AlScLa₂ (space group P4mm)
functional: DFT-r2SCAN
resistivity times mean free path along worst axis: 84.9 ×10⁻¹⁶ Ω m²

Ga₁₂Y₄Ge (space group Im3̄m)
functional: DFT-r2SCAN
interband ε2 (0.5 eV): 123
interband ε2 (0.75 eV): 69
interband ε2 (1 eV): 55
interband ε2 (1.25 eV): 61
interband ε2 (1.5 eV): 50
interband ε2 (2 eV): 30

DySrCsBr₆ (space group P3̄1c)
functional: r²SCAN+rVV10 shifted to the HSE06 gap
refractive index at long wavelengths: 1.69
electronic permittivity: 2.86
refractive index at 589 nm: 1.72
birefringence at long wavelengths: 0.006
birefringence at 589 nm: 0.006
Abbe number: 33

SnPd₂Y (space group P2₁/m)
functional: DFT-r2SCAN
resistivity times mean free path along worst axis: 17.7 ×10⁻¹⁶ Ω m²

Pt₆HfSc₅ (space group Immm)
functional: DFT-r2SCAN
mean Bader basin volume (Sc): 10.2 Å³
mean Bader basin volume (Hf): 12.4 Å³
mean Bader basin volume (Pt): 25.2 Å³

Hf3NiIr2ZnGa2 (space group Amm2)
functional: DFT-r2SCAN
resistivity times mean free path along worst axis: 40.1 ×10⁻¹⁶ Ω m²

ZnCu₂La₂ (space group Cmmm)
functional: DFT-r2SCAN
field gradient Vzz (La): 4.12 ×10²¹ V/m²
field gradient's asymmetry (La): 0.35
quadrupole coupling size (La): 20.5 MHz
highest NQR line (La): 4.34 MHz
field gradient Vzz (Cu): 5.51 ×10²¹ V/m²
field gradient's asymmetry (Cu): 0.40

Mn₂CaSb₂ (space group P3̄m1)
functional: r²SCAN+rVV10
bulk modulus: 48 GPa
measured: bulk modulus 42 GPa (single crystal, single-crystal XRD in a diamond anvil cell below 5.4 GPa)

Cu₄Zr₃ (space group I4/mmm)
functional: DFT-r2SCAN
magnetic moment: 0.05 μB per atom

FeMnV₆ (space group I4/mmm)
functional: DFT-r2SCAN
formation energy: -0.09 eV per atom

ZnS (space group P3m1)
functional: r²SCAN shifted to the HSE06 gap
refractive index at long wavelengths: 2.28
electronic permittivity: 5.21
refractive index at 589 nm: 2.37
birefringence at long wavelengths: 0.006
birefringence at 589 nm: 0.006
Abbe number: 20
measured: ZnS (phase not stated): electronic permittivity 5.2; ZnS (wurtzite, P63mc): size of the birefringence 0.004 (single crystal, at 1400 nm); ZnS (zincblende, F-43m): refractive index 2.36 (single crystal, n0)

MgZn2-type Tc₂Ho
functional: DFT-r2SCAN
permittivity at 633 nm (ε1): -8.1
permittivity at 633 nm (ε2): 30

Pa₂ThLa₃N₆ (space group C2/m)
functional: DFT-r2SCAN
absorption of a small sphere in water (400 to 700 nm): 25 μm²/μm³
absorption of a small sphere in water (700 to 1350 nm): 12 μm²/μm³

C₁₅H₁₀AgN₅O₄ (space group P2₁)
functional: r²SCAN+rVV10
electrons per atom (filled shells, Ag 4d): 9.8
band centre from the valence band top (filled shells, Ag 4d): -2.07 eV
electrons per atom (filled shells, C 2p): 2.6
band centre from the valence band top (filled shells, C 2p): -5.27 eV
electrons per atom (filled shells, O 2p): 4.5
band centre from the valence band top (filled shells, O 2p): -3.91 eV

MoO₈P₂ (space group P2₁/c)
functional: DFT-r2SCAN
distance to the next valence band: 0.00 eV

UGaSr₂O₆ (space group P2₁/c)
functional: r²SCAN+U
sizes of spin moments (with spin-orbit coupling, U): 0.83 μB

MnScSe3 (space group C2/m)
functional: DFT-r2SCAN
electron mass (at 8° from the normal to the ab plane): 0.59 m_e
electron mass (along b): 0.89 m_e
electron mass (at 8° from a): 4.8 m_e

TcV₅Si₂ (space group P4̄m2)
functional: DFT-r2SCAN
volume: 12.8 Å³ per atom

Mg₃SeS₂ (space group Cc)
functional: DFT-r2SCAN
elastic constant (C44): 17.3 GPa
elastic constant (C55): 17.2 GPa
elastic constant (C66): 23.6 GPa
elastic constant (C15): 9.1 GPa
elastic constant (C25): -8.9 GPa
elastic constant (C35): 0.0 GPa

TiNaO₂ (space group C2/m)
functional: r²SCAN+U shifted to the HSE06 gap
calculated onset above band gap: 0.17 eV
onset of direct absorption at 10 per μm: 2.72 eV
direct absorption at 589 nm: 0.00 per μm
efficiency of an ideal solar cell 0.5 μm thick by direct absorption: 12.5 %

SrCoP₂O₈ (space group C2/m)
functional: r²SCAN+U
electron mass (along b): 2.6 m_e
electron mass (along a): 7.5 m_e

Pd₂LaAsP (space group P4/nmm)
functional: DFT-r2SCAN
volume: 18.8 Å³ per atom

ZnHf₄C₂Sb (space group P6̄m2)
functional: DFT-r2SCAN
field gradient Vzz (Zn): -12.0 ×10²¹ V/m²
field gradient's asymmetry (Zn): 0.00
quadrupole coupling size (Zn): 35.4 MHz
highest NQR line (Zn): 10.6 MHz
field gradient Vzz (C): 0.12 ×10²¹ V/m²
field gradient's asymmetry (C): 0.00

In₂ZrLa (space group P4/mmm)
functional: DFT-r2SCAN
mean Bader charge (La): 0.96 e
mean Bader charge (Zr): 0.91 e
mean Bader charge (In): -0.94 e